Computed values

HSE06 predicts that LiSr4Ta3O12 (Im-3m) has a computed band gap Eg of 4.43 eV.
HSE06 gives the (001) surface of monoclinic CsSnCl3 (P21/c) (15.3 Å film) a computed band gap Eg of 3.55 eV. When CsSnCl3 (P21/c) is measured, the optical gap is 3.33 eV (at room temperature, by UV-visible absorption spectroscopy, on a powder).
HSE12s predicts that a (10-11) slab of Te4W3 (~14 Å thick, outermost Te replaced by Se) has a computed band gap Eg of 0.00 eV.
HSE06 gives a (100) slab of AsIn3P2 (Pmn21) (6.3 Å thick layer) a computed band gap Eg of 1.18 eV.
HSE06 predicts that Cs3KAc4Cl16 (R-3m) has a computed band gap Eg of 5.04 eV.
HSE06+D3(BJ) predicts that Hf2TaS3Te3 (Cm) has a computed band gap Eg of 0.00 eV.
HSE06 predicts that AlCaFGeO4 (C2/c) has a computed band gap Eg of 6.17 eV.
PBEsol predicts that ordered Hf1.5Ti1.5Al0.25In0.75 (Fmm2) has a computed band gap Eg of 0.00 eV.
WC gives La5Tl3 (I4/mcm) a computed band gap Eg of 0.00 eV.
HSE12s predicts that a (100) slab of Au2Zr (≈7-Å-thick layer) has a computed band gap Eg of 0.00 eV.
LDA predicts that NbO-type MoN has a computed band gap Eg of 0.00 eV. Experiment gives MoN (P63mc) a band gap of 0 eV (a metal, no gap).
HSE06 predicts that a (10-10) slab of Bi2GaHf6 (P-62m) (13.1 Å thick layer) has a computed band gap Eg of 0.00 eV.
HSE12s gives Cl3Co (R-3) a computed band gap Eg of 3.71 eV.
r2SCAN+D3(BJ) gives In2Po5 (C2/m) a computed band gap Eg of 0.51 eV.
r2SCAN+rVV10 gives CrISe (Pmmn) (remark: doubtful) a computed band gap Eg of 0.38 eV.
PBEsol gives a (110) slab of BiGaSn (~12 Å thick, outermost Ga replaced by In) a computed band gap Eg of 0.00 eV.